Computed values

With HSE06+D3, we obtain for WMo2Te6 (P-6m2) a calculated Eg (direct) of 1.61 eV, a density of 8.27 g/cm^3 and an energy above the convex hull of competing phases of 78 meV/atom. With HSE06, we obtain for Ga2AsSeCl (Pmn21) a calculated Eg (direct) of 2.15 eV. Calculations on AlInSb2 (R3m) with HSE06 yield a calculated Eg (direct) of 1.17 eV. With HSE06, we obtain for CuMnLi3As2 (Pmm2) a calculated Eg (direct) of 1.83 eV. With HSE06, we obtain for RhI3 (C2/m) a calculated Eg (direct) of 2.01 eV. When it is measured, the optical gap is 1.2 eV (powder). With r2SCAN, we obtain for defect chalcopyrite CdGa2Se4 (I-4) a calculated Eg (direct) of 1.95 eV. Measurements on it find a smallest direct gap of 2.5 eV (photoconductivity). With HSE06, we obtain for Zn3AsBr3 (Pm) a calculated Eg (direct) of 2.16 eV. With HSE06, we obtain for CuLuSe2 (Pnma) a calculated Eg (direct) of 2.27 eV. Calculations on Ce2SbON (Cmme) with HSE06 yield a calculated Eg (direct) of 0.33 eV. Calculations on Rb2ZrOCl4 (P4/mmm) with r2SCAN+rVV10 yield a calculated Eg (direct) of 3.79 eV. With HSE06, we obtain for orthorhombic NaClO4 (Cmcm) a calculated Eg (direct) of 8.23 eV. With HSE06, we obtain for LiV2O6H (P2/c) a calculated Eg (direct) of 3.97 eV. With HSE06, we obtain for CsYSe2 (R-3m) a calculated Eg (direct) of 3.43 eV. Calculations on K2OsONI5 (Pnma) with HSE06 yield a calculated Eg (direct) of 2.76 eV and a bandgap calculated with spin–orbit coupling (SOC) of 2.56 eV. With HSE06, we obtain for Mg4O3CN2 (R-3m) a calculated Eg (direct) of 5.04 eV. Calculations on La2MgO4 (I4/mmm) with r2SCAN yield a calculated Eg (direct) of 3.00 eV. With r2SCAN, we obtain for K4GeO4 (I-42m) a calculated Eg (direct) of 2.91 eV. With r2SCAN, we obtain for cubic double perovskite BiNaRb2F6 a calculated Eg (direct) of 5.61 eV. Calculations on Zr2MgCaN4 (P2/m) with r2SCAN yield a calculated Eg (direct) of 1.10 eV. With HSE06, we obtain for NaRb3CsH5 (P4/nmm) a calculated Eg (direct) of 3.92 eV. Calculations on TlAuZr (F-43m) with HSE06 yield a calculated Eg (direct) of 0.92 eV. With HSE06, we obtain for NaSrAs (P-62m) a calculated Eg (direct) of 1.55 eV. With HSE06, we obtain for double perovskite PtMgLa2O6 a calculated Eg (direct) of 3.90 eV. Calculations on CsSiPTe (P-1) with r2SCAN+rVV10 yield a calculated Eg (direct) of 1.53 eV.